First-principles data

PBE+U gives F₇MnRb₃ (space group P4/mbm) a net magnetization of 0.27 μB per atom.
GGA-PBE gives Pb₄S₃Se (space group Pm-3m) ((001) biaxial strain, ε = -1.2%) a ΔE vs. the undeformed cell of 3.637 meV per atom and an average of the two in-plane principal stresses (tension taken as positive) of -1.768 GPa.
GGA-PBEsol predicts that FeGeHf (space group P-62m) ((10-10) biaxial strain, ε = -1%) has a unit cell dimension c of 3.648 angstrom, a crystallographic density Dx of 11.69 g/cm3, a mean nearest-neighbour (NN) spacing of 2.499 angstrom, a shortest Fe–X distance (X in the first shell) of 2.381 angstrom, a maximum distance from Fe to its first-shell neighbors of 2.972 angstrom and a strain perpendicular to the (10-10) plane of 0.927 %. Experiment gives unstrained FeGeHf (P-62m) c = 3.733 Å (Guinier powder X-ray diffraction).
ADP (force field) gives hcp nickel ((11-20) biaxial strain, ε = -1.6%) a lowest optical phonon frequency at Γ (imaginary shown as negative) of 139.5 cm⁻¹.
revTPSS gives titanium nitride (TiN) (space group Fm-3m) (cell parameters taken from HfN) a calculated electronic band gap of 0.00 eV. In experiments on unstrained TiN (phase not stated), the band gap is 0 eV (metallic, no gap).
LDA gives cesium strontium bromide (CsSrBr₃) (space group Cm) an atomic volume of 38.6 Å³/atom.
r²SCAN predicts that SnSiO4 (space group Pc) (-2% biaxial strain in the (001) plane) has a ΔE vs. the undeformed cell of 3.570 meV per atom and an average of the two in-plane principal stresses (tension taken as positive) of -1.405 GPa.
r²SCAN predicts that AlGaInN₃ (space group Cm) has an E_form of -0.75 eV per atom.
GFN1-xTB (tight binding) gives MoSSe (space group P-3m1) (-4.5% biaxial strain in the (0001) plane) (remark: doubtful: it relaxed to a cell whose proportions differ from the given one's by over 8%) a calculated minimum vertical band gap of 1.749 eV.
PBE+D3(BJ) gives BrCuTe₂ (space group P2₁/c) (remark: doubtful) a CBM effective mass of 0.75 mₑ.
GGA-PBEsol predicts that FeMnNi₃Pd₃ (space group P4mm) ((001) biaxial strain, ε = -1%) has a mean density of states in a window of roughly ±0.2 eV centred on EF of 0.685 states/eV per atom, a DOS spin polarization near EF of -37.75 %, a largest local magnetic moment (spin contribution) of 3.617 μ_B, a ΔE vs. the undeformed cell of 2.106 meV per atom and an average of the two in-plane principal stresses (tension taken as positive) of -2.427 GPa.
rSCAN gives CrHfN₄Ti₂ (space group Pmmm) (remark: doubtful: it includes the strain energy of another functional's geometry) an E_form of -1.66 eV per atom.